Computed values

Within DFT-PBEsol, intermetallic PtNiCu4Ga4 (P4mm) is found to have a calculated VBM–CBM gap of 0.0 eV.
diindium tritelluride (Imm2) was studied in HSEsol, where its calculated VBM–CBM gap equals 0.7 eV. Experimentally, In2Te3 (F-43m) has a band gap of 1.0 eV (298 K).
indium(III) nitride was studied in DFT-HSE06, where its calculated VBM–CBM gap equals 0.7 eV. Experiment gives InN (P63mc) a band gap of 0.7 eV (photoluminescence).
KLi2AuO2 (potassium lithium gold oxide) (Imm2) was studied in HSE06@PBE, where its calculated VBM–CBM gap equals 2.3 eV.
Ga6N3P2As (P3m1) was studied in DFT-r2SCAN, where its calculated VBM–CBM gap equals 0.0 eV.
AuAlTeSe (P4/nmm) (-1.5% biaxial strain in (001), no Poisson relaxation) was studied in rev-vdW-DF2, where its calculated VBM–CBM gap equals 0.0 eV.
Within HSE06@PBE, B20 RuGe (remark: doubtful: the step to a band edge, which was taken from another method's bands, may not hold here) is found to have a calculated VBM–CBM gap of 0.2 eV. As measured, it has a band gap of 0.15 eV (B20 cubic, ceramic, electrical resistivity).
B6N5P (P-6m2) (under 4 GPa pressure) was studied in PBE0, where its calculated VBM–CBM gap equals 0.9 eV.